Task: estimate the PBEsol result for RbNiInCl6 (P312).
Answer: G_VRH 8.91 GPa, isotropic Young's modulus in the Voigt–Reuss–Hill (VRH) scheme 23.26 GPa, single-crystal elastic constant C11 43.74 GPa, single-crystal elastic constant C12 18.49 GPa, single-crystal elastic constant C13 12.29 GPa and single-crystal elastic constant C33 20.96 GPa

Task: estimate the r2SCAN result for neutral Sn on the Ni site in NiSn2 (Fm-3m) (24-atom cell).
Answer: mean outward relaxation of the nearest neighbours around the defect 0.202 Å and largest host-atom relaxation distance 0.202 Å

Task: estimate the PET-MAD-S 1.6 (machine-learned potential) result for Ti5AuIn4 (P4/mmm).
Answer: single-crystal elastic constant C44 62.82 GPa, ν_H 0.288, longitudinal wave speed c_L in a polycrystal 4.478 km s⁻¹, S-wave velocity of the polycrystalline material 2.443 km s⁻¹ and θ_D^el 306.4 K

Task: estimate the MACE-MPA-0 (machine-learned potential) result for Pt replacing Ag in Ru6IrAg (P4/mmm) (1 in 4).
Answer: substitution energy -2.0 eV

Q: What does LDA+U give for LiFePb2O6 (R3) (remark: doubtful: the result may owe much to the strain of another method's geometry)?
A: The density of states within about 0.4 eV of the Fermi energy is 0.290 states/eV per atom, the spin polarization ratio near the Fermi energy is 29.44 % and the highest spin moment of any atom is 3.863 μ_B.

Q: What does MS0 give for Ir2CoAl (P3m1) (remark: doubtful: it includes the strain energy of another functional's geometry)?
A: The enthalpy of formation is -0.2 eV atom⁻¹.

Task: estimate the HSE06 result for MnPdPt4 (C2/m) (remark: not the ground state).
Answer: calculated bandgap energy 0.0 eV

Task: estimate the HISS result for Pd4Ni2Ge2Si (010) (Amm2) (16.3 Å film).
Answer: calculated bandgap energy 0.0 eV

Task: estimate the HSE06 result for a neutral Ge vacancy (9-fold site) in Sr2PdGe2 (C2/m) (30-atom cell).
Answer: density of states within about 0.4 eV of the Fermi energy 0.418 states/eV per atom

Task: estimate the HSE06 result for ZrRuIn (001) (Cmcm) (11.0 Å film).
Answer: density of states within about 0.2 eV of the Fermi energy 0.736 states/eV per atom

Q: What does PBEsol give for Ce3In2 (Immm)?
A: The calculated density is 7.980 g/cc, the mean nearest-neighbour distance is 2.912 Å, the lattice constant a is 5.144 Å, the b is 7.216 Å, the unit cell dimension c is 7.288 Å and the average nearest-neighbor distance around Ce (CN = 9) is 3.287 Å.

Task: estimate the PBEsol result for TaW2 (P63/mmc).
Answer: enthalpy of formation 0.1 eV atom⁻¹

Q: What does TPSS give for Na4MgSi2Se6 (C2)?
A: The calculated largest E_g near the Fermi energy is 3.034 eV and the calculated HOMO-LUMO gap is 3.034 eV.
Experimentally, Na4MgSi2Se6 (C2) has a band gap of 2.85 eV (UV-vis-NIR diffuse reflectance).

Q: What does PBEsol give for YWN3 (001) (Cmcm) (12.0 Å film)?
A: The ionization energy is 6.5 eV.

Q: What does PBEsol give for Ni2AuCu (I-4m2)?
A: The density of states within about 0.4 eV of the Fermi energy is 1.303 states/eV per atom, the spin polarization ratio near the Fermi energy is -34.03 % and the highest spin moment of any atom is 0.335 μ_B.

Q: What does LDA give for Sb replacing As in La2AsSe (I41/amd) (1 in 8)?
A: The density of states within about 0.4 eV of the Fermi energy is 0.378 states/eV per atom.

Q: What does r2SCAN give for Ir3InB (R-3m)?
A: The lattice constant a is 5.856 Å and the unit cell dimension c is 7.168 Å.

Q: What does PBEsol give for WPd3Cu2 (110) (P4/mmm) (7.8 Å film)?
A: The E_vac − E_F is 4.8 eV.

Task: estimate the r2SCAN result for Ir substituting for Co in CoNiCuSi (F-43m) (1 in 8) (remark: doubtful).
Answer: net magnetic moment of the simulation cell (spin only) 8.885 μ_B and highest spin moment of any atom 1.443 μ_B

Task: estimate the SOGGA result for a sheet of InPbClI2 (Cmcm) (2 layers).
Answer: electron effective mass m* 0.53 m0

Q: What does HSE06 give for neutral As on the In site (site 3 of 3) in In6N5As (P31m) (36-atom cell, from the pure elements) (remark: doubtful: it includes the strain energy of another functional's geometry)?
A: The formation energy is 2.1 eV.

Q: What does r2SCAN give for neutral Rh on the Mn site in MgMn2Rh3 (P4/mmm) (24-atom cell) (remark: doubtful)?
A: The net magnetic moment of the simulation cell (spin only) is 30.2 μ_B.

Q: What does HSEsol give for Ni3Ti-type TiPt3 (0001) (11.2 Å film)?
A: The calculated bandgap energy is 0.0 eV.

Task: estimate the PBEsol result for ordered PbS0.2Se0.6Te0.2 (Cm) (remark: without LO-TO splitting).
Answer: highest phonon wavenumber at q = 0 (without LO–TO splitting) 177 1/cm

Q: What does HSE06 give for neutral Ga on the Ag site in Sc4Au2AgGa (R-3m) (32-atom cell)?
A: The density of states within about 0.4 eV of the Fermi energy is 0.484 states/eV per atom.

Q: What does r2SCAN give for Sb replacing Se (next to 2 Cu and 3 Sc) in ScCuSe2 (P2/m) (1 in 16) (remark: doubtful: it includes the strain energy of another functional's geometry)?
A: The substitution energy is 2.7 eV.

Q: What does r2SCAN give for a neutral vacancy on the Pd sublattice in Ba2PdSe (R-3m) (28-atom cell) (remark: doubtful: the moment doesn't fit the electron count, so bands are partly filled on this k-mesh)?
A: The net magnetic moment of the simulation cell (spin only) is 0.998 μ_B and the highest spin moment of any atom is 0.012 μ_B.

Task: estimate the LDA result for a sheet of ZrGeSeTe3 (Cmc21) (1 layer).
Answer: electron affinity 4.2 eV

Q: What does rev-vdW-DF2 give for Ni3Ti-type TiPd3 (remark: doubtful: it includes the strain energy of another functional's geometry)?
A: The enthalpy of formation is -0.7 eV atom⁻¹.
Experiment gives it a formation enthalpy of -260 kJ/mol (powder, direct synthesis calorimetry).

Task: estimate the r2SCAN result for As replacing Si (site 2 of 2) in Mg2Si (P-62m) (1 in 18) (remark: doubtful).
Answer: substitution energy -1.5 eV

Task: estimate the HSE06 result for Rb2PdH4 (100) (P42/mnm) (5.8 Å film).
Answer: film thickness (nucleus to nucleus) 4.832 Å and minimum distance between any two atoms 1.635 Å

Task: estimate the PBEsol+U result for DyNi2Si2 (I4/mmm).
Answer: density of states within about 0.2 eV of the Fermi energy 0.611 states/eV per atom, spin polarization ratio near the Fermi energy -4.55 % and highest spin moment of any atom 4.986 μ_B